We ran DFT (PBEsol) on a neutral O vacancy (site 3 of 3) in La2MoO6 (P21/c) (36-atom cell) (remark: doubtful: a label or description may not fit the structure that was computed) and found that its calculated largest E_g near the Fermi energy is 2.392 eV and its calculated gap between the highest occupied and lowest unoccupied levels is 0.000 eV. Experimentally, undoped La2MoO6 (I-42m) has a band gap of 3.65 eV (powder, absorption edge from reflection spectrum).
When K-site Na in KBrF6 (R-3m, #166) (1-in-8 replacement) is calculated with r2SCAN meta-GGA, the calculated largest E_g near the Fermi energy is 4.043 eV and the calculated gap between the highest occupied and lowest unoccupied levels is 4.043 eV.
We ran HSE06 hybrid DFT on B3P2Sb (P3m1, #156) and found that its calculated largest E_g near the Fermi energy is 0.600 eV and its calculated gap between the highest occupied and lowest unoccupied levels is 0.600 eV.
When AgCd2GaSe4 (I-42m, #121) is calculated with HSE06 hybrid DFT, the calculated largest E_g near the Fermi energy is 1.503 eV and the calculated gap between the highest occupied and lowest unoccupied levels is 1.503 eV. Experimentally, AgCd2GaSe4 (Pmn21) has a band gap of 1.7 eV (293 K, optical absorption edge).
We ran DD-RSH-CAM on FeGa3 (P42/mnm) and found that its calculated largest E_g near the Fermi energy is 0.653 eV and its calculated gap between the highest occupied and lowest unoccupied levels is 0.653 eV.
We ran r2SCAN meta-GGA on Mo substituting for Si in beta-Y2Si2O7 (C2/m) (1 in 6) (remark: doubtful) and found that its calculated largest E_g near the Fermi energy is 2.913 eV.
When Tl4Br3At (Cmmm, #65) is calculated with HSE06 hybrid DFT, the calculated largest E_g near the Fermi energy is 2.615 eV and the calculated gap between the highest occupied and lowest unoccupied levels is 2.615 eV.
When a neutral Ag-on-Cu antisite in AgCuAsO4 (I-4) (28-atom cell) is calculated with HSE06 hybrid DFT (remark: doubtful), the calculated largest E_g near the Fermi energy is 1.108 eV, the calculated gap between the highest occupied and lowest unoccupied levels is 0.916 eV and the total spin magnetic moment of the cell is 4 μ_B.
We ran HSE06 hybrid DFT on P-site Ge (site 1 of 4) in Al8P5Sb3 (Amm2, #38) (1-in-20 replacement) (remark: doubtful: the k-mesh, or the interpolation on it, may be too coarse) and found that its calculated largest E_g near the Fermi energy is 1.181 eV.
We ran DFT-LDA on N-site P (site 7 of 8) in Sc5In2GaN8 (Cm, #8) (1-in-32 replacement) and found that its calculated largest E_g near the Fermi energy is 0.973 eV and its calculated gap between the highest occupied and lowest unoccupied levels is 0.973 eV.
We ran HSE06 hybrid DFT on a neutral O interstitial defect in In2GaN3 (Cc, #9) (36-atom simulation cell) and found that its calculated largest E_g near the Fermi energy is 1.392 eV and its calculated gap between the highest occupied and lowest unoccupied levels is 1.392 eV.
We ran PBEsol0 on S-site Cl (site 1 of 4) in CsCr5S8 (C2/m, #12) (1-in-16 replacement) (remark: not the ground state) and found that its calculated largest E_g near the Fermi energy is 1.034 eV, its calculated gap between the highest occupied and lowest unoccupied levels is 0.657 eV, its total spin magnetic moment of the cell is 31 μ_B and its maximum site-projected spin moment is 3.340 μ_B.
When Si-site Pt in sinoite (Si2N2O) (1-in-16 replacement) is calculated with optB88-vdW, the calculated largest E_g near the Fermi energy is 2.997 eV and the calculated gap between the highest occupied and lowest unoccupied levels is 0.671 eV.
When Zn-site Ca in chalcopyrite-type ZnSiP2 (1-in-8 replacement) is calculated with HSE06 hybrid DFT, the calculated largest E_g near the Fermi energy is 1.967 eV and the calculated gap between the highest occupied and lowest unoccupied levels is 1.967 eV. When undoped ZnSiP2 (chalcopyrite, I-42d) is measured, the band gap is 2.07 eV.
We ran HSE06 hybrid DFT on Ga-site In in RbGaH2 (Pnma, #62) (1-in-16 replacement) and found that its calculated largest E_g near the Fermi energy is 2.021 eV and its calculated gap between the highest occupied and lowest unoccupied levels is 2.021 eV.
When AgC4NH3I (P-1) is calculated with HSE06+D3(BJ), the calculated largest E_g near the Fermi energy is 2.628 eV and the calculated gap between the highest occupied and lowest unoccupied levels is 2.628 eV. In the lab, AgC4NH3I (P-1) shows an optical gap of 2.92 eV (powder, diffuse reflectance).
We ran HSE06 hybrid DFT on Sn-site Li in Sn2Zr3Se8 (C2/m, #12) (1-in-4 replacement) (remark: doubtful: a missing or small moment may come from starting with too little spin, or none) and found that its calculated largest E_g near the Fermi energy is 0.970 eV and its calculated gap between the highest occupied and lowest unoccupied levels is 0.000 eV.
We ran r2SCAN+D3(BJ)-ATM on In substituting for Ca in Ca2Ti3O8 (C2/m) (1 in 8) and found that its calculated largest E_g near the Fermi energy is 3.282 eV and its calculated gap between the highest occupied and lowest unoccupied levels is 0.000 eV.
When neutral antisite Sn on the Si sublattice (site 1 of 3) in SnSi7Ge8 (P3m1, #156) (32-atom simulation cell) is calculated with PBE0, the calculated largest E_g near the Fermi energy is 1.309 eV and the calculated gap between the highest occupied and lowest unoccupied levels is 1.309 eV.
We ran r2SCAN+D3(BJ) on a neutral N monovacancy (site 3 of 8) in In2GaAl5N8 (Cm, #8) (32-atom simulation cell) (remark: doubtful: the moment doesn't fit the electron count, so bands are partly filled on this k-mesh) and found that its calculated largest E_g near the Fermi energy is 2.137 eV and its calculated gap between the highest occupied and lowest unoccupied levels is 0.000 eV.
When a neutral N vacancy (3-fold site) in BSiPN4 (R3) (56-atom cell) is calculated with HSE06 hybrid DFT, the calculated largest E_g near the Fermi energy is 1.849 eV, the calculated gap between the highest occupied and lowest unoccupied levels is 1.849 eV, the total spin magnetic moment of the cell is 1 μ_B and the maximum site-projected spin moment is 0.115 μ_B.
When chalcopyrite AgInSe2 (I-42d) is calculated with PBE0, the calculated largest E_g near the Fermi energy is 1.569 eV and the calculated gap between the highest occupied and lowest unoccupied levels is 1.569 eV. Experiment gives it a band gap of 1.18 eV.
We ran HSE06 hybrid DFT on Ca-site In in pyrochlore Ca2Nb2O7 (1-in-8 replacement) and found that its calculated largest E_g near the Fermi energy is 3.307 eV and its calculated gap between the highest occupied and lowest unoccupied levels is 0.000 eV. In the lab, undoped Ca2Nb2O7 (phase not stated) shows a band gap of 4.3 eV (powder).
When CdZn5S2Se4 (P1, #1) is calculated with DD-RSH-CAM, the calculated largest E_g near the Fermi energy is 2.886 eV and the calculated gap between the highest occupied and lowest unoccupied levels is 2.886 eV.